At the r2SCAN+rVV10 level, marcasite LiO₂ shows a mean atomic volume of 8.8 Å^3/atom. Experiment gives it a volume of 9.61 Å³/atom (diffraction).

At the r2SCAN+rVV10 level, monoclinic Al₂LiSbN₄ (Pc) shows a mean atomic volume of 11.5 Å^3/atom.

At the DFT (r2SCAN) level, LiAuSn (P63/mmc) shows a mean atomic volume of 19.3 Å^3/atom. Measurements on it find a volume of 19.01 Å³/atom (diffraction).

According to r2SCAN+rVV10, Cs2AuNb2Cl5 (I4/mmm) has a mean atomic volume of 26.5 Å^3/atom.

According to DFT (r2SCAN), KB2F7 (Pca21) has a mean atomic volume of 13.5 Å^3/atom.

According to DFT-PBE, hexagonal SnPdPu (P-62m) has a mean atomic volume of 22.8 Å^3/atom.

At the r2SCAN+rVV10 level, HfTe5 (Cmcm) shows a mean atomic volume of 33.6 Å^3/atom. As measured, it has a volume of 32.95 Å³/atom (diffraction).

At the DFT-PBE level, GaPO4 (I41/amd) shows a mean atomic volume of 9.8 Å^3/atom. Experimentally, GaPO4 (P3121) has a volume of 12.60 Å³/atom (173 K, diffraction).

According to r2SCAN+rVV10, LiEuSb (Pnma) has a mean atomic volume of 25.6 Å^3/atom.

At the r2SCAN+rVV10 level, rhombohedral V₂Mg₂BaO₈ (R-3) shows a mean atomic volume of 12.6 Å^3/atom. Experimentally, V2Mg2BaO8 (I41/acd) has a volume of 12.55 Å³/atom (diffraction).

According to DFT-PBE, tetragonal ZrKH₅ (P4/n) (no spin) has a mean atomic volume of 11.2 Å^3/atom.

At the r2SCAN+U level, tetragonal CoKO₂ (I-4) shows a mean atomic volume of 15.1 Å^3/atom. Measurements on CoKO2 (P4/nmm) find a volume of 14.36 Å³/atom (diffraction).

At the DFT-PBE level, orthorhombic PbPd₈Rh (Amm2) shows a mean atomic volume of 16.0 Å^3/atom.

According to DFT-PBE, CrB2 (P63/mmc) has a mean atomic volume of 8.1 Å^3/atom. In experiments on CrB2 (P6/mmm), the volume is 7.82 Å³/atom (diffraction).

At the DFT (r2SCAN) level, trigonal TaU₂C₃ (P-3m1) shows a mean atomic volume of 13.5 Å^3/atom.

According to r2SCAN+rVV10, C-type AlP₃O₉ has a mean atomic volume of 11.3 Å^3/atom. As measured, AlP3O9 (Cc) has a volume of 11.39 Å³/atom (diffraction).